Simulation summary

Within r2SCAN, HfN (space group P63/mmc) is found to have an electron-phonon resistivity at room temperature along the direction of highest conductivity of 20.04 micro-ohm cm, a resistivity anisotropy ρ<sub>max</sub>/ρ<sub>min</sub> of 2.20, a phonon contribution to the resistivity at 77 K (Ziman formula, r2SCAN meta-GGA) of 3.47 micro-ohm cm, a temperature coefficient of the phonon-limited resistivity at room temperature in r2SCAN of 0.437 % per K, a Drude momentum relaxation time at room temperature calculated with r²SCAN of 24.2 fs and a r2SCAN plasma frequency of 2.53 eV. In the lab, HfN (Fm-3m) shows a plasma energy of 8.01 eV (film, 295 K, Drude-Lorentz fit to published optical spectra).

TaC (space group P63/mmc) was studied in PBEsol, where its electron-phonon resistivity at room temperature along the direction of highest conductivity equals 25.22 micro-ohm cm, its resistivity anisotropy ρ<sub>max</sub>/ρ<sub>min</sub> equals 1.31 and its line resistivity at 8 nm linewidth and 300 K (square cross-section) equals 45.0 micro-ohm cm.

PtBa<sub>2</sub> (space group R-3m, no. 166) was studied in r2SCAN, where its electron-phonon resistivity at room temperature along the direction of highest conductivity equals 20.74 micro-ohm cm.

Within r2SCAN, Al<sub>4</sub>Ra (space group I4/mmm, no. 139) is found to have an electron-phonon resistivity at room temperature along the direction of highest conductivity of 18.70 micro-ohm cm, a resistivity anisotropy ρ<sub>max</sub>/ρ<sub>min</sub> of 4.18, a phonon contribution to the resistivity at 77 K (Ziman formula, r2SCAN meta-GGA) of 3.89 micro-ohm cm, a temperature coefficient of the phonon-limited resistivity at room temperature in r2SCAN of 0.369 % per K, a Drude momentum relaxation time at room temperature calculated with r²SCAN of 14.2 fs and a r2SCAN plasma frequency of 3.70 eV.